DFT results

Compound, Space group, Case, Functional, Remark, Mean atomic volume [A^3/atom], experimental value
Sc3CoAl3Ga2, P-62m, -, MACE-MPA-0 (machine-learned potential), -, 17, -
In2Ga2As3Sb, R3m, -, GGA-PBEsol, -, 27, -
Sc-Cr compound Sc5Cr, Cmmm, -, r²SCAN, not the ground state, 23, -
AlB2N3, Imm2, -, DFT-LDA, -, 7, -
In2GeTe, I-42d, -1.6% biaxial strain in the (001) plane, PET-MAD-S 1.6 (machine-learned potential), -, 32, -
francium rhodium fluoride (Fr2RhF5), P4/mmm, (001) in-plane biaxial strain of -3%, GGA-PBEsol, -, 22, -
AgAu2TeSe3I, Cm, -, PET-OMAD-S (machine-learned potential), -, 27, -
In2O3, Pbcn, -0.75% uniaxial strain along [010], r²SCAN+D4, -, 12, unstrained In2O3 (R-3c): volume = 12.61 Å³/atom (diffraction)
methane, C2/c, -, HSE06+D3, -, 9, -
MgScTiCSn, Pmmm, uniaxial strain ε = +0.75% along [010], r²SCAN+rVV10, -, 17, -
MgSi, Pnma, -, r²SCAN-L, -, 19, -
calcium indium oxide (Ca3InO), Pm-3m, -, GGA-PBEsol, -, 22, -